DFT results

r²SCAN predicts that a neutral H(i) center in Al3PO7 (R3m) (33 atoms/cell) has a displacement d_max of the most displaced host atom of 0.192 Å.
PBEsol predicts that PbCa4O5 (I4) has an average volume per atom of 14.4 Å³/atom.
HSE06 predicts that a Sb(Ti) center in α-PbO2-type TiO2 (sublattice concentration 1/16) has a computed widest band gap in the vicinity of the Fermi level of 3.853 eV and a computed E_gap (HOMO-LUMO) of 0.000 eV. Measurements on TiO2 (Pbcn) find an optical gap of 3.18 eV (nanostructure, roughly, taken as an indirect gap, at an unstated temperature, by EELS and diffuse reflectance, on a nanocrystalline powder).
PET-OMat-S (machine-learned potential) gives Sc4PdNi3 (R-3m) a C44 of 33.72 GPa, a polycrystalline Poisson's ratio ν (Hill average) of 0.345, a polycrystalline longitudinal elastic wave velocity vl of 5.147 km s⁻¹, a transverse elastic wave velocity in the polycrystal of 2.504 km s⁻¹ and a θD from elastic constants of 329.1 K.
LDA gives Co3Pt3Ni2 (Immm) a net spin moment of 0.96 Bohr magnetons per atom.
WC gives the (001) surface of Pt2Pd4In (C2/m) (12.5 Å film) a computed energy gap of 0.00 eV.
r²SCAN predicts that Fe3W2P (P63/mmc) has a unit-cell edge length a of 4.737 Å, a lattice parameter c of 7.695 Å, a ρ of 12.57 g/cm³, a mean nearest-neighbour distance of 2.483 Å and a minimum distance between any two atoms of 2.334 Å.
PBEsol predicts that Ti2Ta3C5 (R-3m) has a DOS within ~0.4 eV of EF of 0.291 states/eV per atom.